Computed values

We ran DFT-r2SCAN on MgZn₃O₄ (magnesium zinc oxide) (space group Cc) (-3% biaxial strain parallel to (001), zero out-of-plane strain) and found that its harmonic mean of the directional hole effective masses is 0.842 m_e, its energy relative to the unstrained structure is 22.30 meV per atom and its direction-averaged in-plane stress σip (positive for tension) is -10.43 GPa.

When RuSi₂ (ruthenium silicide) (space group Fm3̄m) is calculated with WC, the electronic DOS g(EF) is 0.857 states/eV per atom and the mean Fermi velocity ⟨vF⟩ is 5.126 10⁵ m/s.

We ran DFT (LDA) on CsCl-type AgF (-2% (001) biaxial strain) (remark: without LO-TO splitting) and found that its highest Γ-point phonon frequency is 209 cm⁻¹. As measured, unstrained AgF (Fm-3m) has a zone-centre TO phonon of 176 cm⁻¹ (low temperature).

When AlGa₂PAs₂ (space group Pm) is calculated with DFT-PBE (remark: doubtful: it includes the strain energy of another functional's geometry), the formation energy per atom is -0.40 eV/atom.

When CaBiI (calcium bismuth iodide) (space group Fmmm) (under 4 GPa) is calculated with DFT-PBE, the atomic volume is 30.8 Å^3/atom.

When NbVN₂ (niobium vanadium nitride) (space group P3m1) (-1% (0001) biaxial strain) is calculated with DFT-PBE, the (0001) out-of-plane strain is 0.427 %.

When Pb₄SnSe₅ (lead tin selenide) (space group I4/mmm) (+1.6% strain along the [001] axis, no transverse cell relaxation) is calculated with GFN1-xTB (tight binding), the energy relative to the unstrained structure is 5.420 meV per atom and the σ_uniaxial (tensile > 0) is 4.106 GPa.

When Sn₂S₃Te (space group C2) (under 1 GPa) is calculated with B3PW91, the calculated bandgap energy is 2.53 eV.

When Zn₄GeSi₃N₈ (space group P4̄) (+0.8% (110) biaxial strain) is calculated with DFT (LDA), the atomic volume is 10.4 Å^3/atom.

We ran r2SCAN+rVV10 on Mo₃WSe₇Te (space group P3m1) (remark: doubtful: it includes the strain energy of another functional's geometry) and found that its formation energy per atom is -0.64 eV/atom.

When PbSnS3 (space group Pnma) is calculated with DFT-PBEsol (remark: doubtful: it includes the strain energy of another functional's geometry), the formation energy per atom is -0.48 eV/atom.

When SnSi₂Ge₃ (space group I4̄m2) (+1.5% (001) biaxial strain) is calculated with PET-OMat-S (machine-learned potential) (remark: without LO-TO splitting), the highest Γ-point phonon frequency is 361 cm⁻¹.

When TaVC₂ (tantalum vanadium carbide) (space group P6̄m2) is calculated with PET-OMAD-S (machine-learned potential), the elastic modulus C44 is 109.5 GPa, the Poisson's ratio from the Hill-averaged bulk and shear moduli is 0.298, the speed of sound (longitudinal, polycrystalline) is 6.883 km s⁻¹, the shear sound speed (polycrystalline) is 3.693 km s⁻¹ and the Debye temperature (elastic) is 573.5 K.

We ran DFT-PBEsol on a sheet of SrSnF2I2 (remark: doubtful) and found that its electron affinity (EA) is 3.97 eV.

When Ti₂SiGe (space group C2/m) is calculated with PET-OMAD-S (machine-learned potential), the compression modulus is 127 GPa.

We ran DFT (LDA) on fluorite-type NiSi₂ and found that its lattice parameter a is 5.362 Å, its density ρ is 4.948 g/cm³, its mean NN distance is 2.322 Å, its minimum first-shell distance around Ni is 2.322 Å and its longest Ni bond length in the first coordination shell is 2.322 Å. Experimentally, NiSi2 (Fm-3m) has a = 5.406 Å (cubic Fm-3m, diffraction) and a density of 4.89 g/cm³ (cubic).